Sc3Rh2PdGa3 in P31m by GGA-PBEsol → near-Fermi-level density of states (DOS, window half-width ≈ 0.4 eV) 0.672 states/eV per atom
cubic ZnO2 in Pa-3, No. 205 by LAK → computed energy band gap 3.19 eV [experiment: ZnO2 (Pa-3): band gap 4.5 eV (nanostructure, optical measurement)]